Computed values

compound	space group	method	remark	result	experimental value
L12 Ni3Pd	Pm-3m	r²SCAN	-	maximum local magnetic moment 0.88 μB; magnetization 0.67 T; abs((N_↑ − N_↓)/(N_↑ + N_↓)) at EF 78 %; energetic preference for ferromagnetism over the lowest-lying alternative ordering 89 meV per magnetic atom	Ni0.75Pd0.25 (alloy, Fm-3m): saturation moment per atom 0.59 μB
Ba3Ir2O9	R-3m	r2SCAN+rVV10	-	maximum local magnetic moment 0.91 μB; magnetization 0.00 T; energetic preference for ferromagnetism over the lowest-lying alternative ordering -148.4 meV per magnetic atom	-
ZnNiCr4S8	F-43m	r²SCAN	-	maximum local magnetic moment 2.73 μB; magnetization 0.48 T; energetic preference for ferromagnetism over the lowest-lying alternative ordering -61 meV per magnetic atom	-
TiBr2Cl	Cmcm	r2SCAN+U+rVV10	the magnetic order is undecided	maximum local magnetic moment 0.86 μB; magnetization 0.10 T; energetic preference for ferromagnetism over the lowest-lying alternative ordering 0.0 meV per magnetic atom	-
CsTcO(OH)F2	Pnma	HSE06	-	maximum local magnetic moment 1.57 μB; magnetization 0.00 T; energetic preference for ferromagnetism over the lowest-lying alternative ordering -159 meV per magnetic atom	-
Fe3Mo(SO4)6	R3	r²SCAN	-	maximum local magnetic moment 3.96 μB; magnetization 0.31 T; energetic preference for ferromagnetism over the lowest-lying alternative ordering -62 meV per magnetic atom	-
CoZr2NbS6	P6322	r²SCAN	-	maximum local magnetic moment 2.06 μB; magnetization 0.00 T; abs((N_↑ − N_↓)/(N_↑ + N_↓)) at EF 25 %; energetic preference for ferromagnetism over the lowest-lying alternative ordering 80 meV per magnetic atom	-
Mg2CrAsSe	P4/nmm	r2SCAN+rVV10	-	maximum local magnetic moment 3.32 μB; magnetization 0.00 T; energetic preference for ferromagnetism over the lowest-lying alternative ordering -444 meV per magnetic atom	-
Li3Mn2NiP3	P4/nmm	r²SCAN	-	maximum local magnetic moment 3.78 μB; magnetization 0.00 T; abs((N_↑ − N_↓)/(N_↑ + N_↓)) at EF 0.0 %; energetic preference for ferromagnetism over the lowest-lying alternative ordering -562 meV per magnetic atom	-
CdMn2O4	I41/a	PBE	-	maximum local magnetic moment 3.11 μB; magnetization 0.00 T; energetic preference for ferromagnetism over the lowest-lying alternative ordering -40.6 meV per magnetic atom	-
Mn7S2Cl10	P2/m	r2SCAN+U+rVV10	the magnetic order is undecided	maximum local magnetic moment 4.50 μB; magnetization 0.70 T; energetic preference for ferromagnetism over the lowest-lying alternative ordering -18 meV per magnetic atom	-
nickel cobalt oxide	P21/m	r2SCAN+U	-	maximum local magnetic moment 2.79 μB; magnetization 0.00 T; energetic preference for ferromagnetism over the lowest-lying alternative ordering -85 meV per magnetic atom	NiCo2O4 (spinel, Fd-3m): saturation moment per atom 0.179 μB
KMnAs	P4/nmm	r²SCAN	-	maximum local magnetic moment 4.09 μB; magnetization 0.00 T; energetic preference for ferromagnetism over the lowest-lying alternative ordering -369.7 meV per magnetic atom	ordered moment 4.03 μB (for Mn, at 14 K, by neutron diffraction)
Ni5V2O8F4	C2/m	r2SCAN+rVV10	-	maximum local magnetic moment 1.67 μB; magnetization 0.00 T; energetic preference for ferromagnetism over the lowest-lying alternative ordering -11 meV per magnetic atom	-
KNiO2	C2/m	r2SCAN+U	-	maximum local magnetic moment 1.03 μB; magnetization 0.00 T; energetic preference for ferromagnetism over the lowest-lying alternative ordering -6 meV per magnetic atom	-
Mn6NiZnC2	Fm-3m	r²SCAN	-	maximum local magnetic moment 2.94 μB; magnetization 1.91 T; abs((N_↑ − N_↓)/(N_↑ + N_↓)) at EF 28 %; energetic preference for ferromagnetism over the lowest-lying alternative ordering 18 meV per magnetic atom	-